DFT results

Crystal; Space group; System; Method; Remark; Result; experiment
InMoTi2; P4/mmm; -; WC; -; energy of formation -0.28 eV/atom; -
LuNOZn; Pmma; -; r²SCAN+D4; -; hole mass (harmonic mean over directions) 0.689 m_e; -
B2 CuPd; -; -; DFT (PBEsol); -; phonon-limited resistivity at 300 K 4.4 μΩ cm; resistivity 5.48 μΩ cm (polycrystal, 295 K, resistometry)
ordered LiIn0.5Ga0.5O2; I-4; -; MACE-MPA-0 (machine-learned potential); -; energy of formation -1.98 eV/atom; -
Mn2N; P6_3/mmc; +3.6% biaxial strain in the (0001) plane, other dimensions held; DFT-LDA; -; density of states within about 0.2 eV of the Fermi level 0.865 states/eV per atom; -
Ga2MgSe3Te; P1; -; r2SCAN meta-GGA; -; "lattice constant a 5.836 Å; lattice constant b 5.946 Å; lattice constant c 6.823 Å; density 4.578 g/cm³; mean distance to the nearest neighbour 2.476 Å; mean distance from Se to its 3 nearest neighbours 2.485 Å"; -
1T-SSeSn; -; +3% uniaxial strain along [11-20]; rev-vdW-DF2; -; "energy relative to the unstrained cell 6.119 meV/atom; uniaxial stress, positive in tension 2.568 GPa"; -
ordered Ga1.5Al0.5NP; Cmm2; -; r2SCAN meta-GGA; -; energy of formation -0.47 eV/atom; -
MgNbNiZn; F-43m; -; DFT (PBEsol); -; "elastic constant C44 80.17 GPa; Drude plasma energy (mean over directions) 3.912 eV; resistivity times mean free path, ρλ (mean over directions) 11.85 10⁻¹⁶ Ω m²; Poisson's ratio (Hill average) 0.321; longitudinal speed of sound in a polycrystal 5.519 km/s; transverse speed of sound in a polycrystal 2.833 km/s"; -
S3Se5Sn3Ti; P3m1; +1.6% uniaxial strain along [1-100]; PET-MAD-S 1.6+D3(BJ) (machine-learned potential); without LO-TO splitting; top optical phonon 336 cm-1; -
AsP; P-3m1; at 2 GPa; HSE06+D3(BJ); -; lowest optical phonon at the zone centre (negative if imaginary) 68.57 cm⁻¹; -
ordered Cd0.25Zn0.75Se0.75Te0.25; R3m; -; HISS; -; "computed smallest direct gap 2.175 eV; hole mass (harmonic mean over directions) 0.315 m_e; shear modulus (Hill average) 25.79 GPa; Young's modulus (Hill average) 67.60 GPa; elastic constant C11 101.1 GPa; elastic constant C12 43.66 GPa"; -
GdNSn; P4/nmm; at 2 GPa; HSEsol; without LO-TO splitting; top optical phonon 550 cm-1; -
InO4P; I-4; -; DFT (PBEsol); -; mean electron mass 0.62 m_e; -
fcc Pt; -; +3% uniaxial strain along [111], other dimensions held; WC; -; "density of states within about 0.2 eV of the Fermi level 1.877 states/eV per atom; mean Fermi velocity 4.069 10⁵ m/s; Drude plasma energy (mean over directions) 8.568 eV; Drude plasma energy (in the basal plane) 8.782 eV; Drude plasma energy (along c) 8.123 eV; resistivity times mean free path, ρλ (mean over directions) 3.606 10⁻¹⁶ Ω m²"; "unstrained Pt (Fm-3m): plasma energy 6.6 eV (300 K, infrared Drude fit), plasma energy 5.15 eV (Drude fit by eye to infrared optical constants); unstrained Pt (fcc, Fm-3m): plasma energy 5.15 eV (optical)"
NiSn3Sr; I4mm; -; r2SCAN meta-GGA; -; "resistivity from phonons at 300 K (in the basal plane) 19.53 μΩ cm; resistivity from phonons at 300 K (along c) 25.44 μΩ cm; electron-phonon coupling constant λ 0.334; electrons' mean free path at 300 K 10.02 nm"; -